Simulation summary

[DFT-PBEsol] Al5CuCo (space group #8), +1.2% [010] uniaxial strain: volume = 14.2 Å³/atom
[DFT-PBE] β-quartz SiO2, -0.8% biaxial strain parallel to (11-20): volume = 13.9 Å³/atom [measured: unstrained SiO2 (P6222): volume 13.23 Å³/atom (diffraction)]
[DFT-PBEsol] MgZn2S2Se (space group P3m1), at 3 GPa: volume = 20.5 Å³/atom
[DFT-PBE] InPd2Sb (space group #51), -1% biaxial strain parallel to (010): volume = 20.7 Å³/atom
[DFT-r2SCAN] CuAgTi2 (space group #99), -0.75% biaxial strain parallel to (001): volume = 15.4 Å³/atom
[GFN1-xTB (tight binding)] Ti2CN (space group R-3m), +4.5% uniaxial strain along [1-100]: volume = 9.7 Å³/atom
[PET-OMat-S (machine-learned potential)] MgGaAlO4 (space group #160), at a pressure of 6 GPa: volume = 10.3 Å³/atom
[DFT-PBEsol] Zr3SiO8 (space group P2/m): volume = 11.5 Å³/atom
[CHGNet 0.3.0+D3(BJ) (machine-learned potential)] LiC (space group #71): volume = 11.7 Å³/atom [measured: volume 11.99 Å³/atom (diffraction)]
[SevenNet-l3i5 (machine-learned potential)] rock-salt PbSe (space group Fm-3m): volume = 30.1 Å³/atom [measured: volume 28.67 Å³/atom (298 K, diffraction)]
[SCAN] ScBN2 (space group #156): volume = 10.1 Å³/atom
[MACE-MPA-0+D3(BJ) (machine-learned potential)] ZnMgNBr (space group #160): volume = 14.4 Å³/atom
[rSCAN] TaBiPb2O6 (space group #38): volume = 16.7 Å³/atom
[rev-vdW-DF2] InAuO (space group Pma2): volume = 20.3 Å³/atom
[DFT-PBEsol] Si2GeSn (space group #156): volume = 23.9 Å³/atom
[MACE-MPA-0 (machine-learned potential)] MoNbTiSi6 (space group #3), +2.25% biaxial strain parallel to (001): volume = 14.5 Å³/atom